DFT results

- Ti2SrBaO6 [Fm-3m], (111) plane strained biaxially by -2%: DFT-PBEsol calculated band gap 1.7 eV; vs measured: Ba0.5Sr0.5TiO3 (alloy, Pm-3m): optical gap 3.2 eV (film, spin-coated at 8000 rpm on Si(100), annealed 850 C, reflectance Tauc plot)
- GeSn3O4 [Cm], pressure: 2 GPa: rev-vdW-DF2 m_e* 0.30 m₀
- AlIn2Sc4N7 [R3m], -0.75% uniaxial deformation along [0001]: DFT-PBE volume 11 Å³ per atom
- ZnCdSe2 [P3m1]: DFT-PBEsol m_e* 0.07 m₀
- Ga3In3AsSb5 [Cm]: PET-OMAD-S (machine-learned potential) G_VRH 22.74 GPa, VRH-averaged elastic modulus E 58.66 GPa
- Ti2PbBaO6 [I4mm]: DFT (LDA) (remark: doubtful: it includes the strain energy of another functional's geometry) formation energy per atom -3.0 eV atom⁻¹
- rock-salt GeS: DFT-PBE volume 20 Å³ per atom; vs measured: GeS (Pnma): volume 20.48 Å³/atom (diffraction)
- LaMnFeGe2 [I-4m2], +1.5% uniaxial strain along [110]: RPBE (remark: doubtful) density of states within about 0.2 eV of the Fermi energy 0.581 states/eV per atom, spin polarization ratio near the Fermi energy 25.13 %, largest atomic spin magnetic moment 3.060 μ_B
- Si2CGe [P3m1], -3.6% uniaxial deformation along [0001]: DFT-PBEsol density of states within about 0.2 eV of the Fermi energy 0.231 states/eV per atom, mean magnitude of the group velocity on the Fermi surface 5.029 10⁵ m/s, energy difference ΔE with respect to the unstrained lattice 14.09 meV per atom, uniaxial stress (tension positive) -9.113 GPa
- ZnNa2SiO4 [Pc], (001) plane strained biaxially by +2.4%: revPBE m_e* 0.43 m₀
- TaW3S4Se4 [P3m1], (0001) plane strained biaxially by +1.6%: DFT (LDA) density of states within about 0.4 eV of the Fermi energy 0.188 states/eV per atom
- Sr2SiCO6 [R32], (0001) plane strained biaxially by +1%: HSE06@PBE calculated direct gap E_g,dir 5.185 eV
- MoZrN2 [R-3m], (10-10) plane strained biaxially by -0.75%: DFT-PBE unit cell dimension a 3.213 Å, c 14.92 Å, mass per unit volume 8.102 g/cm³, average nearest-neighbor distance 2.221 Å, shortest center-to-vertex distance in the Zr coordination polyhedron 2.231 Å, maximum distance from Zr to its first-shell neighbors 2.241 Å
- HfPdTe4 [P2/m]: rev-vdW-DF2 density of states within about 0.2 eV of the Fermi energy 0.499 states/eV per atom
- 3C-SiC: DFT (r2SCAN) calculated band gap 1.7 eV; vs measured: band gap 2.36 eV (3C, 298 K)
- LuSeF [R-3m]: SevenNet-l3i5 (machine-learned potential) formation energy per atom -2.8 eV atom⁻¹
- rhombohedral NbKO3: DFT-PBEsol direction-averaged optical dielectric constant 5.576; vs measured: NbKO3 (Amm2): electronic permittivity 4.69
- Cs2O, two-dimensional crystal: DFT-PBEsol electron affinity χ 1.1 eV
- BeZn3Te4 [P3m1]: DFT-PBEsol (remark: without LO-TO splitting) highest-frequency Γ mode without LO–TO splitting 462 1/cm
- ScNbPb2F6 [Amm2]: DFT (LDA) (remark: doubtful: it includes the strain energy of another functional's geometry) formation energy per atom -2.5 eV atom⁻¹
- AlBN2 [Amm2], pressure: 0.5 GPa: rVV10 maximum distance from N to its first-shell neighbors 1.713 Å, volume change -1.538 %
- BiCd2AsS6 [P-31c]: DFT (LDA) (remark: doubtful: the gap is so narrow that the bands may be inverted) hole effective mass m_h* harmonically averaged over directions 0.757 m₀
- Zr2PbBaO6 [P4/mmm], +1.6% uniaxial deformation along [001]: PET-OMAD-S (machine-learned potential) volume 15 Å³ per atom
- Nb2CN [P-3m1], -1% biaxial strain in the (0001) plane: LAK calculated band gap 0.0 eV
- TiSiO4 [F-43m]: DFT-PBEsol formation energy per atom -3.0 eV atom⁻¹
- SnSi4Ge5 [I-4]: GW (G0W0 from PBE) calculated band gap 0.9 eV
- Al2GaYO6 [R32], R32-type order, 100% pairs of dissimilar atoms: DFT (LDA) (remark: doubtful: it includes the strain energy of another functional's geometry) formation energy per atom -3.0 eV atom⁻¹
- hcp Pd: DFT-PBE volume 15 Å³ per atom; vs measured: Pd (Fm-3m): volume 14.75 Å³/atom (diffraction)
- Pt3CoGeSi3 [Pm], (010) plane strained biaxially by +1%: DFT-PBEsol density of states within about 0.2 eV of the Fermi energy 0.301 states/eV per atom
- HfTaSi8C10 [Cm]: GFN1-xTB (tight binding) density of states within about 0.4 eV of the Fermi energy 0.200 states/eV per atom, G_VRH 88.09 GPa, VRH-averaged elastic modulus E 227.4 GPa
- Ni3Co14YSr [R3m]: DFT-PBE formation energy per atom 0.0 eV atom⁻¹
- CrSi2 [P6422], +1.2% uniaxial strain along [0001]: DFT (r2SCAN) mean transverse normal strain -0.254 %